HSE06 gives WLuN3 (space group P2_1/m) a calculated E_g^dir of 2.142 eV. r2SCAN predicts that AlTi5 (space group Cmmm) has a length of lattice vector a of 4.072 Å, a b lattice parameter of 12.26 Å, a cell parameter along the c axis of 4.051 Å, a ρ_calc of 4.374 g/cm³, a mean NN distance of 2.868 Å and a mean nearest-neighbour (NN) distance of aluminum for a coordination number of 12 of 2.872 Å. PET-OMat-S (machine-learned potential) predicts that B3Al2N3P2 (space group R3m) has a softest optical mode frequency at q = 0 (negative if unstable) of 63.87 cm⁻¹. rev-vdW-DF2 gives ZnCaSrS3 (space group C2/c) (remark: doubtful: it includes the strain energy of another functional's geometry) an enthalpy of formation of -1.7 eV atom⁻¹. PBEsol gives ordered CdS0.75Se0.25 (space group Pmm2) (remark: without LO-TO splitting) a highest phonon wavenumber at q = 0 (without LO–TO splitting) of 287 cm⁻¹. PBEsol gives MoW2TaN4 (space group Amm2) (remark: without LO-TO splitting) a highest phonon wavenumber at q = 0 (without LO–TO splitting) of 622 cm⁻¹. PBEsol predicts that FrKI2 (space group R-3m) (-3% biaxial strain in the (0001) plane) has a calculated band-gap energy of 3.6 eV. TPSSh predicts that BaSb2Al2O7 (space group R32) (+2.4% uniaxial strain along [11-20]) has a calculated E_g^dir of 4.374 eV. HSE06 predicts that ordered Mg3Al0.5In0.5 (space group P4/mmm) has a calculated band-gap energy of 0.0 eV. PBEsol predicts that NiCoBaAs2 (space group I-4m2) has a softest optical mode frequency at q = 0 (negative if unstable) of 95.47 cm⁻¹. PBEsol predicts that AlGa2In3P6 (space group Pmm2) has a polycrystalline longitudinal sound velocity of 5.489 km s⁻¹, a shear sound speed (polycrystalline) of 3.048 km s⁻¹ and a Debye characteristic temperature from elastic data of 357.0 K. r2SCAN gives ordered V3Ge0.5Si0.5 (space group Pm-3) an enthalpy of formation of -0.4 eV atom⁻¹. MN12-SX predicts that PtScMg (space group Cmcm) (-1.5% biaxial strain in the (001) plane) has a calculated band-gap energy of 0.0 eV. r2SCAN+SOC gives In2Ga3Sb5 (space group I-4m2) (remark: doubtful: it includes the strain energy of another functional's geometry) an enthalpy of formation of -0.2 eV atom⁻¹. r2SCAN+rVV10 gives Mn6Mo2W (space group Fmmm) (remark: doubtful) a calculated band-gap energy of 0.0 eV. PBEsol gives TaCoGe (space group P4/nmm) (on the lattice of ZrCoGe) (remark: without LO-TO splitting) a highest phonon wavenumber at q = 0 (without LO–TO splitting) of 262 cm⁻¹. r2SCAN gives ZnGaScO4 (space group R3m) (-0.75% biaxial strain in the (0001) plane) a length of lattice vector a of 3.247 Å, a cell parameter along the c axis of 25.69 Å, a ρ_calc of 5.184 g/cm³, a mean NN distance of 1.961 Å, a shortest bond length from Zn to its first coordination sphere of 1.954 Å and a maximum first-shell Zn–neighbour separation r_max of 1.980 Å. PBEsol gives PtMoTiHf (space group P4mm) a DOS near E_F (about ±0.2 eV) of 0.698 states/eV per atom, an average Fermi velocity of 3.557 10⁵ m/s, an isotropic shear modulus μ (Hill approximation) of 67.89 GPa, an isotropic Young's modulus in the Voigt–Reuss–Hill (VRH) scheme of 182.3 GPa, a C11 of 288.8 GPa and a C12 of 157.4 GPa. LDA predicts that monoclinic wolframite-type CuWO4 (space group P2/c) (remark: not the ground state) has a DOS near E_F (about ±0.4 eV) of 0.326 states/eV per atom, a degree of spin polarisation around E_F of -18.54 % and a maximum local spin moment of 0.484 μ_B. In the lab, CuWO4 (triclinic cuproscheelite, P-1) shows an ordered moment of 0.67 μB (for Cu). GW (G0W0 from r2SCAN) gives GaAsSSe3 (space group P1) a calculated E_g^dir of 2.320 eV. PBEsol predicts that PbCd3Te4 (space group Pmm2) has a conduction-band effective mass of 0.24 m_e. PBEsol gives BGa2As2Sb (space group P3m1) a calculated E_g^dir of 0.700 eV. DD-RSH-CAM+SOC predicts that LuRbS2 (space group P6_3/mmc) has a calculated E_g^dir of 4.889 eV. rSCAN gives AuAg2 (space group Immm) a DOS near E_F (about ±0.2 eV) of 0.257 states/eV per atom and an average Fermi velocity of 11.98 10⁵ m/s. LDA gives CsCaLaBr6 (space group P312) (remark: doubtful: it relaxed to a cell whose proportions differ from the given one's by over 8%) a calculated E_g^dir of 4.420 eV. PBEsol+DMFT gives V2TaTiGe2 (space group P4mm) a calculated band-gap energy of 0.0 eV. r2SCAN gives MgIr2Ga (space group P4/mmm) (-0.75% biaxial strain in the (100) plane) a DOS near E_F (about ±0.2 eV) of 0.247 states/eV per atom, an average Fermi velocity of 9.669 10⁵ m/s, a strain energy per atom of 1.996 meV atom⁻¹ and a mean in-plane stress (negative in compression) of -3.050 GPa. HSE03 predicts that Sc6As2PSe3 (space group C2/m) has a calculated band-gap energy of 0.0 eV. PET-OMat-S (machine-learned potential) gives Ag4Rh (space group I4/m) (-1.2% uniaxial strain along [001]) a mean atomic volume of 17 Å³ per atom. PET-OMat-S (machine-learned potential) predicts that YLuNi2Sb2 (space group P-4m2) (1 + 1 superlattice) has an enthalpy of formation of -0.9 eV atom⁻¹. SevenNet-0 (machine-learned potential) gives Zn3MgSTe3 (space group Pmm2) an isotropic shear modulus μ (Hill approximation) of 14.45 GPa, an isotropic Young's modulus in the Voigt–Reuss–Hill (VRH) scheme of 38.99 GPa, a maximum zone-centre phonon frequency ω_max of the modelled cell of 277.7 cm⁻¹, a formation energy referenced to the Pmm2 phases of Mg4STe3 and Zn4STe3 of -21.62 meV atom⁻¹, an isotropic Poisson ratio (VRH) of 0.350 and a polycrystalline longitudinal sound velocity of 3.638 km s⁻¹. r2SCAN gives Si3GeC6 (space group Cm) (+1.5% biaxial strain in the (100) plane) a strain energy per atom of 6.854 meV atom⁻¹ and a mean in-plane stress (negative in compression) of 7.024 GPa.